When ordered Mg0.25Zn0.75S in P3m1, no. 156 is calculated with PET-OMat-S (machine-learned potential) (remark: without LO-TO splitting), the highest zone-center phonon is 380 cm⁻¹.
As measured, unstrained Ag3In (Pm-3m) has a volume of 17.79 Å³/atom (diffraction). We ran SevenNet-l3i5 (machine-learned potential) on α′-Ag3In in Pm-3m, no. 221 (+0.5% (110) biaxial strain) and found that its volume is 19 Å³ per atom.
We ran PET-OMAD-S (machine-learned potential) on a two-dimensional crystal of TaWS3Se (in-plane uniaxial ε = -2%, ⊥ shortest lattice translation) and found that its energy relative to the unstrained cell is 3.784 meV/atom and its uniaxial stress, positive in tension is -2.023 N/m.
We ran HSE06 hybrid DFT on ordered MgS0.5Se0.5 in P-4m2, no. 115 (under biaxial strain of +2% in the (001) plane, other dimensions fixed) and found that its calculated band gap is 3.7 eV.
We ran AM05 on PbSnSbBi in R3m, no. 160 (at the lattice parameters of PbSnAsBi) and found that its density of states within about 0.2 eV of the Fermi level is 0.269 states/eV per atom and its mean Fermi velocity is 6.356 10⁵ m/s.
When ZrNbN2 in P4/mmm, no. 123 ([100] axis strained uniaxially by -0.75%) is calculated with PET-MAD-S 1.6 (machine-learned potential), the energy relative to the unstrained cell is 0.363 meV/atom and the uniaxial stress, positive in tension is -1.477 GPa.
When MnGaSe2I in P2/m, no. 10 is calculated with DFT (PBEsol), the magnetic moment is 0.0 μB per atom.
When SrPbTi2O6 in I-42m, no. 121 (+0.75% (110) biaxial strain) is calculated with DFT (PBE), the volume is 12 Å³ per atom.